compound & symmetry & case & lab value & theory & remark & result \\
\hline
Mg$_{2}$NiBr$_{6}$ & #12 & - & - & HSE06+D3 & - & theoretical band gap 3.54 eV \\
TiVGe & #129 & - & - & PBEsol & - & energy of formation -0.63 eV per atom \\
MgY2Ga2 & P4/mbm & (100) surface, 14.6 Å film & - & HISS+SOC & - & density of states within about 0.2 eV of the Fermi level 0.550 states/eV per atom \\
Fe4NiAl5 & P4/mmm & - & - & r2SCAN & doubtful: it relaxed to a cell whose proportions differ from the given one's by over 8% & elastic constant C44 90.98 GPa; largest spin moment on one atom 2.053 μB \\
B-diniobium pentoxide & #15 & Ga incorporated on the Nb sublattice, 1/8 substitution & undoped Nb2O5 (phase not stated): band gap = 3.48 eV & HSE06 & - & theoretical widest gap near the Fermi level 2.337 eV; theoretical gap between filled and empty levels 2.337 eV; net spin moment of the cell 2 μB; largest spin moment on one atom 0.832 μB \\
alpha-PbO2-type titanium(IV) oxide(110) & - & 10.5 Å thick film & TiO2 (Pbcn): band gap = 3.18 eV (powder, nanostructure, valence-loss EELS and UV-VIS diffuse reflectance) & HSE06 & - & theoretical band gap 4.27 eV \\
ZrMn$_{2}$B$_{2}$ & #139 & - & - & PBEsol & - & net moment 0.39 μB per atom \\
IrTe5 & C2/m & - & - & r2SCAN & - & density of states within about 0.2 eV of the Fermi level 0.460 states/eV per atom \\
WMoS$_{2}$Se$_{2}$ & #26 & nanosheet, layer count 2 & WMoS2Se2 (alloy, P63/mmc): optical gap = 1.74 eV (nanostructure, UV-Vis absorbance) & HSE12 & - & theoretical smallest direct gap 2.167 eV \\
Ca2Ir2InSn3 & Cm & neutral Sn-on-Ca antisite (next to 2 In, 3 Ir and 8 Sn), 32-atom cell, from the pure elements & - & r2SCAN & - & defect formation energy 2.09 eV \\
Nb$_{3}$B$_{2}$ & #127 & In incorporated on the Nb sublattice (6-fold site), 1/18 substitution & - & HSE06 & - & density of states within about 0.4 eV of the Fermi level 0.276 states/eV per atom \\
Ca$_{3}$MnGa$_{3}$Ge$_{2}$(10-10) & #189 & 12.0 Å thick film & - & HSE06 & - & work function 2.91 eV \\